Ga2CuTi6 in P-62m by DFT-PBEsol → density of states within about 0.4 eV of the Fermi energy 1.148 states/eV per atom
YLa3Sb4 in Cmmm, O_i^0, cell size N_atoms = 32 by DFT-r2SCAN → maximum host-atom displacement Δr_max 0.459 Å
AlPd3 in P4/mbm, V_Pd^0 (site 2 of 3), cell size N_atoms = 32 by DFT-PBEsol (remark: doubtful: a label or description may not fit the structure that was computed) → average outward breathing displacement of the defect's nearest neighbours -0.077 Å, maximum host-atom displacement Δr_max 0.446 Å
SnInCu(101) surface in P42/mmc, 10.9 Å thick layer by vdW-DF-cx → work function φ 4.08 eV
VRbN2 in Fd-3m, Vac_N^0, 32-atom cell, μ_i = μ_i(pure element) by PET-OMat-S+D3(BJ) (machine-learned potential) → defect formation energy 2.31 eV
PtZr2Si2Ge(100) surface in Pmn21, 4.0 Å thick layer by HSEsol (remark: doubtful: it includes the strain energy of another functional's geometry) → surface energy 1.74 J m⁻²
NiAs-type aluminum arsenide, Zr_Al, 1 of 18 replaced by DFT-HSE06 → substitutional energy -1.63 eV
InPdZr6 in Pm-3, Zr_In^0, cell size N_atoms = 32 by r2SCAN+SOC → density of states within about 0.4 eV of the Fermi energy 1.109 states/eV per atom
Al3CuY2 in P3m1 by HISS → calculated band gap E_g 0.00 eV
Ti3W4 in R-3m, (0001) surface, 6.3 Å film by DFT-HSE06 → density of states within about 0.2 eV of the Fermi energy 0.932 states/eV per atom
SiWO5 in C2/c, Fe_Si, 1 of 4 replaced by GW (G0W0 from r2SCAN) → calculated maximum bandgap in the neighbourhood of the Fermi energy 1.919 eV, calculated occupied-unoccupied gap 1.919 eV
Al3Ni2La in P6/mmm by DFT-r2SCAN → a-axis lattice constant 5.379 Å, c-axis lattice parameter 4.031 Å
Al6Ag(11-20) surface in R-3m, 5.7 Å thick layer by DFT-PBEsol → surface energy 1.08 J m⁻²
Co4NbSc in F-43m, O_i^0, 24-atom cell, μ_i = μ_i(pure element) by DFT-r2SCAN → defect formation energy -1.92 eV
FeBaO3 in Pm-3m by DFT-PBEsol → a-axis lattice constant 3.884 Å [lab value: a = 3.97 Å (cubic perovskite, powder)]
Bi2AsTe in R-3m, neutral He interstitial, 32-atom cell, from the pure elements by DFT-PBEsol → defect formation energy 0.93 eV
Sc2ZnO4 in Fd-3m, In substituting for Sc, 1 in 8 by vdW-DF3-opt1 → calculated maximum bandgap in the neighbourhood of the Fermi energy 3.028 eV, calculated occupied-unoccupied gap 3.028 eV
WMoS2Se2 in Pmc21 by HSE06+D3(BJ) (remark: doubtful) → average electron effective mass 0.60 m0
ZrHf4C5(100) surface in I4/m, 14.6 Å thick layer by DFT-r2SCAN → work function φ 3.73 eV
Al4RhIr, slab model of the (010) surface, roughly 7 angstroms thick, using the ordered phase's crystallographic axes, outermost aluminum atoms replaced by cobalt by PBEsol+DMFT → largest paramagnetic-state d-shell local moment at long times 1.424 Bohr magnetons, maximum short-time (τ = 0) d-shell moment 1.786 Bohr magnetons, quasiparticle mass renormalization 3.979
In2TeSe in P-6m2, Ga_In (next to 1 In and 3 Te), 1 of 16 replaced by sX-LDA → calculated maximum bandgap in the neighbourhood of the Fermi energy 0.407 eV, calculated occupied-unoccupied gap 0.407 eV
Pt3LaB in P4mm by SevenNet-0 (machine-learned potential) → incompressibility 157 GPa
Hf3S2SeTe3 in Cm by r2SCAN+D3(BJ) → density of states within about 0.2 eV of the Fermi energy 0.091 states/eV per atom
IrFe3(100) surface in Pmmn, 8.0 Å thick layer by DFT (LDA) (remark: doubtful) → work function φ 5.52 eV